Simulation summary

When Cs2Mg2Br2ClI3 in Pm is calculated with PBEsol, the harmonic mean of the directional hole effective masses is 0.770 m_e and the ΔE$_{mix}$ vs. Pm Cs$_{2}$Mg$_{2}$Br$_{3}$I$_{3}$ and Pm Cs$_{2}$Mg$_{2}$Cl$_{3}$I$_{3}$ is 1.587 meV/atom.

We ran PBE+D3(BJ) on a freestanding sheet of CdI2-type platinum dioxide (2-layer) (remark: doubtful) and found that its harmonic mean of the directional hole effective masses is 2.220 m_e.

We ran vdW-DF-cx on ReO3-type aluminum fluoride (remark: doubtful) and found that its harmonic mean of the directional hole effective masses is 2.262 m_e.

We ran PBE+D3(BJ) on Sb4SeS3I4 in Pm and found that its harmonic mean of the directional hole effective masses is 1.048 m_e and its ΔE$_{mix}$ vs. Pnma SbSeI and Pnma SbSI is 1.873 meV/atom.

When YSc$_{4}$N$_{5}$ in I4/m is calculated with r2SCAN, the harmonic mean of the directional hole effective masses is 0.357 m_e.

We ran PBEsol on ordered Sc$_{0.8}$In$_{0.2}$N in C2/m and found that its harmonic mean of the directional hole effective masses is 0.510 m_e, its Voigt–Reuss–Hill shear modulus is 140.6 GPa and its aggregate Young's modulus Y (VRH) is 343.4 GPa.

When K$_{2}$AlBZrO$_{6}$ in R3m is calculated with r2SCAN (remark: doubtful), the harmonic mean of the directional hole effective masses is 1.833 m_e.

We ran r²SCAN+rVV10 on HfPtS4 in P2/m (remark: doubtful: the cell's symmetry or starting geometry may have kept it from a lower structure) and found that its harmonic mean of the directional hole effective masses is 0.657 m_e.

We ran LDA on In3Al2As5 in Imm2 (remark: doubtful: the gap is so narrow that the bands may be inverted) and found that its harmonic mean of the directional hole effective masses is 0.330 m_e.

When Sc$_{5}$Ga$_{3}$O$_{12}$ in R3 is calculated with PBE (remark: doubtful), the harmonic mean of the directional hole effective masses is 1.357 m_e.

We ran LDA on K$_{4}$Na$_{4}$O$_{2}$I$_{3}$Cl in Amm2 (remark: doubtful) and found that its harmonic mean of the directional hole effective masses is 1.398 m_e.

We ran rVV10 on 3R-MoSe2 in R3m and found that its harmonic mean of the directional hole effective masses is 0.882 m_e. Measurements on MoSe2 (P63/mmc) find a hole mass of 0.6 m_e (monolayer, 80 K, micro-ARPES).

When HfZrSiGeO$_{8}$ in P2 is calculated with LDA (remark: doubtful), the harmonic mean of the directional hole effective masses is 7.779 m_e.

When 2H-WSSe is calculated with r²SCAN+rVV10, the harmonic mean of the directional hole effective masses is 0.673 m_e.

When ordered RbCl$_{0.5}$I$_{0.5}$ in P4/mmm is calculated with r²SCAN+rVV10 (remark: doubtful), the harmonic mean of the directional hole effective masses is 0.965 m_e.

When NaCuCo$_{2}$O$_{4}$ in P$\bar{1}$ is calculated with PBEsol (remark: doubtful: it relaxed to a cell whose proportions differ from the given one's by over 8%), the harmonic mean of the directional hole effective masses is 2.031 m_e.

When ordered Zn$_{0.75}$Cd$_{0.25}$Cl$_{2}$ in R$\bar{3}$m is calculated with LDA (remark: doubtful), the harmonic mean of the directional hole effective masses is 1.212 m_e.

When Y$_{4}$Hf$_{2}$TiSnO$_{14}$ in C2/m is calculated with PBEsol, the harmonic mean of the directional hole effective masses is 1.066 m_e and the ΔE$_{mix}$ vs. R$\bar{3}$m Y$_{4}$Ti$_{3}$SnO$_{14}$ and R$\bar{3}$m Y$_{4}$Hf$_{3}$SnO$_{14}$ is 1.564 meV/atom.

When CdZnAsPS$_{6}$ in P1 is calculated with PBE+D3(BJ), the harmonic mean of the directional hole effective masses is 0.859 m_e and the ΔE$_{mix}$ vs. C2 CdZnP$_{2}$S$_{6}$ and C2 CdZnAs$_{2}$S$_{6}$ is 3.503 meV/atom.

When Al$_{2}$InGaO$_{6}$ in R3 is calculated with r2SCAN, the harmonic mean of the directional hole effective masses is 1.679 m_e and the highest Γ-point phonon frequency of the simulation cell is 713.4 cm-1.

When InAl4P5 in R3m is calculated with PBE, the harmonic mean of the directional hole effective masses is 0.372 m_e.

When ScBiSb$_{2}$Se$_{3}$Te$_{3}$ in Pm is calculated with PBE, the harmonic mean of the directional hole effective masses is 0.629 m_e and the ΔE$_{mix}$ vs. Pm Bi$_{2}$Sb$_{2}$Se$_{3}$Te$_{3}$ and Pm Sc$_{2}$Sb$_{2}$Se$_{3}$Te$_{3}$ is 2.136 meV/atom.

When Cd$_{2}$HgZn$_{2}$Se$_{5}$ in Cm is calculated with PBEsol, the harmonic mean of the directional hole effective masses is 0.118 m_e.

We ran PBEsol on Cd2HfSnO6 in R3 and found that its harmonic mean of the directional hole effective masses is 2.362 m_e.

When a freestanding sheet of ordered GaTe$_{0.5}$Se$_{0.5}$ in P6$_{3}$mc (3-layer) is calculated with r²SCAN+D3(BJ), the harmonic mean of the directional hole effective masses is 1.774 m_e.

When Sr$_{2}$HfTiO$_{6}$ in I4/m is calculated with WC (remark: doubtful), the harmonic mean of the directional hole effective masses is 1.982 m_e.

When K3NaTe2O8 in P-3m1 is calculated with r²SCAN+rVV10 (remark: doubtful), the harmonic mean of the directional hole effective masses is 2.780 m_e.

We ran PBEsol+D3(BJ) on ordered Ga$_{0.2}$Al$_{0.8}$P in Imm2 and found that its harmonic mean of the directional hole effective masses is 0.315 m_e.

We ran PBEsol on SnGeSi$_{2}$O$_{8}$ in Pm and found that its harmonic mean of the directional hole effective masses is 1.367 m_e.

When Sn$_{2}$PtS$_{3}$Se$_{3}$ in Cm is calculated with r2SCAN, the harmonic mean of the directional hole effective masses is 0.664 m_e.

We ran LDA (VWN) on a sheet of skippenite (Bi2Se2Te) in R-3m (3 layers) and found that its harmonic mean of the directional hole effective masses is 0.505 m_e.

When a freestanding sheet of TiSn$_{2}$S$_{6}$ in C2/m (1-layer slab) is calculated with LDA, the harmonic mean of the directional hole effective masses is 0.282 m_e.